DFT results

Task: estimate the r2SCAN+rVV10 result for corundum-type V2O3 (space group R-3c).
Answer: mean atomic volume 10 Å3/atom
In the lab, it shows a volume of 9.86 Å³/atom (diffraction).